DFT results

Q: What does PBEsol give for the (100) facet of intermetallic NiZnGa₄ [C2/m, #12] (6.7 Å film)?
A: The work function is 4.4 eV.

Task: estimate the PBE result for a 2D slab of NbMoSe₄ (niobium molybdenum selenide) [Cm, #8] (2 layers).
Answer: work function 5.5 eV

Q: What does LDA give for the (001) facet of Sn₄Ge₃ (tin germanide) [C2/m, #12] (12.1 Å film)?
A: The work function is 4.4 eV.

Q: What does PBEsol give for the (11-20) surface of δ-WN [P-6m2] (8.6 Å film)?
A: The work function is 4.6 eV.
In experiments on WN (phase not stated), the work function is 5 eV (capacitor top electrode material).

Q: What does PBEsol give for the (001) surface of Mg2Zn [C2/m] (21.3 Å film)?
A: The work function is 3.5 eV.

Q: What does PBEsol give for a (100) slab of VReSi₄ (vanadium rhenium silicide) (about 8 Å thick ({001} on the underlying tetragonal axes))?
A: The work function is 4.5 eV.

Task: estimate the PBEsol result for a (001) slab of MnSe₂ (manganese selenide) (about 9 Å thick) (remark: not the ground state).
Answer: work function 4.8 eV

Q: What does r²SCAN give for a (100) slab of RuCoGeSi (about 14 Å thick (on the ordered crystal's own axes), with Sn for the outermost Ge) (remark: doubtful)?
A: The work function is 4.2 eV.

Q: What does r²SCAN give for the (110) facet of intermetallic PdSn₄ [Ccce, #68] (8.4 Å film)?
A: The work function is 4.3 eV.

Task: estimate the r2SCAN+rVV10 result for the (110) surface of TaWMo2 [Fm-3m] (4.5 Å film).
Answer: work function 4.6 eV

Q: What does r²SCAN give for the (100) surface of NbNiAl2 [I-4m2] (9.4 Å film)?
A: The work function is 4.2 eV.

Task: estimate the PBEsol result for the (100) facet of alpha-ZrSi (10.5 Å film).
Answer: work function 2.4 eV

Q: What does revPBE give for a (110) slab of ZrSi₂ (zirconium silicide) (about 7 Å thick)?
A: The work function is 3.0 eV.

Task: estimate the PBEsol result for the (001) surface of ZnPt [P213] (9.7 Å film).
Answer: work function 5.0 eV

Q: What does PBEsol give for the (0001) facet of hcp Cd (5.6 Å film) (remark: doubtful: the k-mesh, or the interpolation on it, may be too coarse)?
A: The work function is 4.2 eV.
Measurements on Cd (hcp, P63/mmc) find a work function of 4.01 eV (photoelectric).

Q: What does LDA give for a 2D slab of alpha-TiCl₃ (2 layers)?
A: The work function is 5.4 eV.

Task: estimate the PBE result for the (0001) facet of hcp Zn [P6₃/mmc, #194] (7.0 Å film).
Answer: work function 4.2 eV
As measured, it has a work function of 4.4 eV (single crystal, (0001) face, photoemission).

Task: estimate the WC result for a (001) slab of intermetallic GaAl₂ (about 9 Å thick ({111} on the underlying cubic axes)).
Answer: work function 4.0 eV

Q: What does r2SCAN+rVV10 give for the (010) facet of W₃GeSi₅ [Fmm2, #42] (6.9 Å film)?
A: The work function is 4.4 eV.

Q: What does PBE give for the (110) facet of BaNi₂As₂ (barium nickel arsenide) [C2/m, #12] (11.8 Å film)?
A: The work function is 4.1 eV.

Task: estimate the PBE result for the (010) surface of Pt2GeSi [Pmc21] (12.2 Å film).
Answer: work function 4.6 eV

Task: estimate the r²SCAN result for the (11-20) facet of Ag₂F (silver fluoride) [P-3m1, #164] (7.2 Å film).
Answer: work function 4.2 eV

Q: What does r2SCAN+D3(BJ) give for the (111) surface of fluorite-type LuH2 [Fm-3m] (11.6 Å film)?
A: The work function is 2.9 eV.

Task: estimate the r²SCAN result for the (11-20) facet of intermetallic HfGa [P-6m2, #187] (9.4 Å film).
Answer: work function 3.1 eV

Task: estimate the PBE result for the (0001) facet of Ti₃Se₄ (titanium selenide) [P6₃/m, #176] (7.1 Å film).
Answer: work function 4.6 eV

Q: What does r²SCAN give for the (010) facet of RuVO₄ (ruthenium vanadium oxide) [P2₁/c, #14] (9.5 Å film)?
A: The work function is 5.6 eV.

Q: What does LDA give for the (010) facet of Ni₂GeSi [P2₁/m, #11] (8.4 Å film)?
A: The work function is 5.0 eV.

Task: estimate the r²SCAN result for the (101) facet of intermetallic Na₂Zn [I4/mcm, #140] (6.7 Å film).
Answer: work function 2.8 eV

Q: What does PBE give for a (111) film of K (about 12 Å thick)?
A: The work function is 2.2 eV.

Q: What does PBEsol give for the (010) surface of TaNbSb2 [Imm2] (11.1 Å film)?
A: The work function is 4.5 eV.

Q: What does optB86b-vdW give for the (10-10) facet of alpha-Ta₂C [P-3m1, #164] (10.7 Å film)?
A: The work function is 3.9 eV.

Task: estimate the PBEsol result for the (10-10) facet of TaN (tantalum nitride) [P-62m, #189] (7.5 Å film).
Answer: work function 4.4 eV
Experimentally, TaN (phase not stated) has a work function of 4.3 eV (film, approximate, gate metal).